Computed values

When a selenium substitutional on chlorine (Se_Cl) in Cs2ReCl6 [Fm-3m] (1-in-24 replacement) is calculated with HSE06 hybrid DFT, the calculated energy of the lowest unoccupied state relative to the highest occupied state is 1.065 eV, the total spin magnetic moment of the cell is 11 Bohr magnetons and the maximum site-projected spin moment is 2.598 Bohr magnetons. When a neutral tantalum-on-lithium antisite (Ta_Li) (site 1 of 2) in Li2TaNbO6 [R3] (40-atom supercell, referenced to the pure elements) is calculated with DFT (PBE), the E_form is 3.4 eV. We ran AM05 on the (0 1 0) surface plane of Fe2Co [Fmmm] (9.9 Å thick film) (remark: doubtful: it includes the strain energy of another functional's geometry) and found that its γ_surf is 3.0 J/m2. When an arsenic substitutional on tellurium (As_Te) (6-fold site) in a sheet of GeSc2Te4 (1-in-16 replacement) is calculated with DFT (PBEsol), the work function is 5.7 eV. We ran rev-vdW-DF2 on HfZr3 [P63/mmc] and found that its electronic density of states near the Fermi level (within about 0.4 eV) is 0.995 states/eV per atom. We ran r2SCAN meta-GGA on TiGeSi [Fdd2] and found that its electronic density of states near the Fermi level (within about 0.2 eV) is 0.341 states/eV per atom. We ran HSE06@PBE on the (100) surface of SrZnNF [P4/nmm] (5.5 Å film) and found that its calculated E_g is 1.7 eV. When a free-standing 2D crystal of CrSiTe3 [R-3] (2 layers thick) is calculated with DFT (PBE), the VBM depth below vacuum is 4.9 eV. We ran DFT (PBE) on the (1 1 0) surface plane of PtPdCo2 [Pmmm] (4.4 Å thick film) and found that its net magnetization is 1.2 μB per atom. We ran DFT (PBEsol) on a neutral interstitial oxygen atom (O_i) in TaNbC [P3m1] (supercell of 27 atoms) and found that its maximum host-atom displacement Δr_max is 0.106 Å. When a bromine substitutional on iodine (Br_I) in KNaI2 [R-3m] (1-in-14 replacement) is calculated with DFT-LDA (remark: doubtful: it includes the strain energy of another functional's geometry), the ΔE_sub is -0.5 eV. We ran PET-OMAD-S (machine-learned potential) on the (11-20) surface plane of TaNbN2 [P-6m2] (7.4 Å thick film) and found that its γ_surf is 2.6 J/m2. We ran r2SCAN meta-GGA on the (0 0 1) surface plane of rocksalt LaAs [Fm-3m] (15.5 Å thick film) and found that its γ_surf is 0.6 J/m2. We ran PBE0@PBE on the (0 1 0) surface plane of LaTaO4 [C2/c] (5.7 Å thick film) and found that its VBM depth below vacuum is 8.4 eV. We ran LDA+SOC on WSnSe4 [P-6m2] (remark: doubtful: the average over energy may be far from the value at the Fermi level itself, and can even change the other way) and found that its electronic density of states near the Fermi level (within about 0.4 eV) is 0.310 states/eV per atom. We ran DFT-LDA on a sheet of TaPbPCl [P3m1] (3 layers) (remark: doubtful) and found that its work function is 4.2 eV. We ran DFT (PBEsol) on Ga3AlO6 [R3] and found that its E_f is -2.3 eV atom⁻¹. We ran DFT-LDA on the (0 0 1) surface plane of Pb2SeTe [P-1] (21.8 Å thick film) (remark: doubtful: it includes the strain energy of another functional's geometry) and found that its γ_surf is 0.5 J/m2. When Cd5S4Te [I-4m2] is calculated with r2SCAN meta-GGA, the E_f is -0.8 eV atom⁻¹. We ran DFT-LDA on Y5InN6 [C2/m] (remark: doubtful: it includes the strain energy of another functional's geometry) and found that its E_f is -1.8 eV atom⁻¹. When a neutral P vacancy (site 2 of 3) in a sheet of As4P3Br3 (30-atom cell) is calculated with HSE06 hybrid DFT (remark: doubtful), the VBM depth below vacuum is 5.4 eV. When the (10-10) surface plane of 2H-SiC (hydrogen-terminated film, 13.3 Å thick) is calculated with PBE+D3 (remark: doubtful: it includes the strain energy of another functional's geometry), the E_surf with the bulk solid and H2 molecules as reference states is 0.072 J/m2. We ran DFT-LDA on a selenium substitutional on nitrogen (Se_N) in TaNbCN [P3m1] (Se doping level: 25%) (remark: doubtful: the average over energy may be far from the value at the Fermi level itself, and can even change the other way) and found that its electronic density of states near the Fermi level (within about 0.4 eV) is 0.458 states/eV per atom. When YTaO4 (P2/c) is measured, the formation enthalpy is -2067 kJ/mol, or -3.571 eV/atom (M' monoclinic, powder, 298 K, oxide melt solution calorimetry with literature oxide enthalpies). We ran PW91 on M'-YTaO4 and found that its E_f is -3.5 eV atom⁻¹.